Calculated properties

monoclinic TiPtS3Se [#6]
functional: r2SCAN+rVV10
density: 5.796 g/cm³
mean distance to the nearest neighbour: 2.378 Å
lattice constant a: 5.831 Å
lattice constant b: 3.510 Å
lattice constant c: 5.859 Å
β of the conventional cell: 92.45 °

HgCoC4N4Se4 [I-4], +0.8% biaxial strain in the (001) plane
functional: HSE06 hybrid DFT
volume: 24.8 Å³/atom
experimental value: unstrained HgCoC4N4Se4 (I-4): volume = 21.00 Å³/atom (213 K, diffraction)

cubic V6AgAu [#200]
functional: r2SCAN meta-GGA
density of states within about 0.2 eV of the Fermi level: 1.573 states/eV per atom

trigonal FeCoRuGe [#156], P3m1 configuration, 67% heteroatomic pairs
functional: DFT (PBEsol)
density of states within about 0.4 eV of the Fermi level: 0.862 states/eV per atom
spin polarisation near the Fermi level: -40.86 %
largest spin moment on one atom: 2.893 μB
energy relative to the P3m1 order with 33% unlike pairs: 0.722 meV/atom

trigonal Ga2Al2As3Sb [#156]
functional: PET-OMat-S (machine-learned potential)
remark: without LO-TO splitting
top optical phonon: 346 cm-1

trigonal Ba3As2S8 [#164]
functional: DFT-LDA
theoretical band gap: 1.00 eV

hexagonal CoTiAl6 [#187]
functional: DFT (PBEsol)
volume: 15.5 Å³/atom

orthorhombic CaLaAuSSe2 [#63]
functional: M08-SO
theoretical band gap: 3.92 eV

tetragonal Ti4NbN4 [#87]
functional: HSE06 hybrid DFT
density of states within about 0.2 eV of the Fermi level: 0.320 states/eV per atom
shear modulus (Hill average): 163.0 GPa
Young's modulus (Hill average): 409.3 GPa
elastic constant C11: 539.4 GPa
elastic constant C12: 181.6 GPa
elastic constant C13: 144.6 GPa

monoclinic Sn3Si2GeN8 [#8], P = 10 GPa
functional: GW (G0W0@PBEsol)
theoretical band gap: 2.49 eV

cubic NaIn3 [#221]
functional: DFT (PBEsol)
Poisson's ratio (Hill average): 0.309
longitudinal speed of sound in a polycrystal: 2.989 km/s
transverse speed of sound in a polycrystal: 1.571 km/s
elastic Debye temperature: 179.8 K

tetragonal TaMoRh2 [#123], P = 2.5 GPa
functional: r2SCAN meta-GGA
density of states within about 0.4 eV of the Fermi level: 0.671 states/eV per atom

SrRuTeO6 [P312]
functional: HISS
net moment: 0.22 μB/atom

rhombohedral Hf2GaC [#160]
functional: RPA@r2SCAN
energy of formation: -0.77 eV/atom

monoclinic VCdBr4 [#12], ++− spin pattern
functional: rVV10
mean distance to the nearest neighbour: 2.689 Å

hexagonal Hf4MoN3 [#194]
functional: MACE-MPA-0 (machine-learned potential)
shear modulus (Hill average): 93.28 GPa
Young's modulus (Hill average): 249.2 GPa
elastic constant C11: 393.1 GPa
elastic constant C12: 190.2 GPa
elastic constant C13: 186.6 GPa
elastic constant C33: 366.0 GPa

Ga4Al2NSb5 [Pm]
functional: HSE06 hybrid DFT
remark: doubtful: it includes the strain energy of another functional's geometry
energy of formation: -0.07 eV/atom

Pd4Ge [P4/nbm]
functional: HSE06 hybrid DFT
energy of formation: -0.46 eV/atom

trigonal LaScAl2O6 [#164]
functional: DFT (PBEsol)
onset of strong absorption (10 per μm): 4.196 eV
reflectance at 589 nm: 13.33 %
refractive index at 589 nm: 2.150
extinction coefficient at 589 nm: 0.000
refractive index at 193 nm: 2.518
extinction coefficient at 193 nm: 1.004

MnPd4Pt [C2/m], +1% biaxial strain in the (001) plane
functional: r2SCAN meta-GGA
density of states within about 0.4 eV of the Fermi level: 0.976 states/eV per atom
largest spin moment on one atom: 4.149 μB

tetragonal Ni3Fe [#139]
functional: optB86b-vdW
volume: 10.8 Å³/atom
experimental value: Ni3Fe (Pm-3m): volume = 11.14 Å³/atom (diffraction)

cubic C12O12Ru4S4 [#217], P = 4.5 GPa
functional: HSE06 hybrid DFT
theoretical smallest direct gap: 3.670 eV

tetragonal Sc3Ru2Pt [#123]
functional: WC
remark: doubtful: it includes the strain energy of another functional's geometry
energy of formation: -0.86 eV/atom

monoclinic ordered Sn0.25Ge0.75O2 [#12]
functional: WC
remark: doubtful: it includes the strain energy of another functional's geometry
energy of formation: -1.71 eV/atom